compound	symmetry	system	method	remark	result	observed
Mg2Co3Pd3C2	P-4m2	-	DFT-r2SCAN	doubtful: a missing or small moment may come from starting with too little spin, or none	mass per unit volume 7.672 g/cm³; average nearest-neighbor distance ⟨d_NN⟩ 2.106 Å; unit cell dimension a 3.942 Å; unit cell dimension c 7.921 Å; mean Pd-site bond distance (CN = 2) 2.010 Å	-
Ga3PSb2	Imm2	-3.6% biaxial strain in the (010) plane, other dimensions held	DFT-PBEsol	-	elastic strain energy 33.96 meV/atom; direction-averaged in-plane stress σ_ip (positive for tension) -6.262 GPa	-
cubic perovskite SrNbO3	-	-	DFT-PBE	-	unit cell dimension a 4.061 Å; mass per unit volume 5.665 g/cm³; average nearest-neighbor distance ⟨d_NN⟩ 2.199 Å; minimum distance from Sr to its nearest neighbors 2.872 Å; largest Sr–ligand distance in the first coordination shell 2.872 Å	a = 4.023 Å (cubic perovskite)
Al3B5As8	Pm	-	rev-vdW-DF2	-	ΔH_f 0.1 eV atom⁻¹	-
cubic perovskite SRO	-	-	HSE03	not the ground state	theoretical E_g 0.0 eV	SrRuO3 (phase not stated): band gap = 0 eV (metallic, no gap)
rutile-type iridium oxide	-	-	DFT-PBE	-	average volume per atom 11 Å³/atom	volume = 10.68 Å³/atom (diffraction)
tetragonal barium peroxide	I4/mmm	-	HSE06@PBE	-	theoretical direct band gap 3.970 eV	-
ordered Sn0.4Ge0.6S	C2/m	-	DFT-HSE06	doubtful: the step to a band edge, which was taken from another method's bands, may not hold here	theoretical E_g 0.0 eV	-
YAu	Pm-3m	on the lattice of YCu	DFT-PBEsol	-	electronic DOS in a window of about ±0.2 eV centered on the Fermi energy 0.627 states/eV per atom; mean Fermi speed 6.291 10⁵ m/s	-
NaBaZrNbO6	F-43m	-	DFT-PBEsol	-	average volume per atom 14 Å³/atom	-
tellurium-I	-	-	DFT-PBE	-	shear modulus (VRH average) 14.89 GPa; E_VRH 36.05 GPa; elastic modulus C11 28.83 GPa; elastic modulus C12 6.67 GPa; elastic modulus C13 19.93 GPa	shear modulus = 15.7 GPa (A8), Young's modulus = 41.4 GPa, C11 = 32.57 GPa (single crystal), C12 = 9 GPa (single crystal, 293 K, ultrasonic), C13 = 24.9 GPa (trigonal, single crystal, constant electric field)
CuGaSSe	Cc	-2.4% biaxial strain in the (100) plane	DFT-PBE	-	unit cell dimension a 7.863 Å; b-axis lattice constant 7.649 Å; unit cell dimension c 6.561 Å; mass per unit volume 4.972 g/cm³; average nearest-neighbor distance ⟨d_NN⟩ 2.328 Å; minimum distance from Se to its nearest neighbors 2.426 Å	-
PbSiP2	P3m1	-1% biaxial strain in the (0001) plane	optB88-vdW	doubtful: the gap is so narrow that the bands may be crossed or inverted	theoretical direct band gap 0.897 eV	-
cubic Ag2O	Pn-3m	-0.75% uniaxial strain along [110]	PET-MAD-S 1.6 (machine-learned potential)	without LO-TO splitting	top zone-centre optical mode 544 cm⁻¹	unstrained Ag2O (Pn-3m): highest zone-centre phonon = 540 cm⁻¹ (powder, 300 K, far-infrared absorption)
CrVO4-type iron vanadate	-	+1.5% shear strain between [001] and [010]	DFT-PBE	not the ground state	maximum site-projected spin moment 3.964 Bohr magnetons; elastic strain energy 0.493 meV/atom; shear stress σ_s 0.869 GPa	unstrained FeVO4 (P-1): ordered moment = 4.51 μB (for Fe, the largest of three sites, along the ellipse's major axis, at 2 K, by neutron diffraction)
CsCeO2	P4/mmm	-	DFT (LDA)	-	theoretical E_g 0.0 eV	-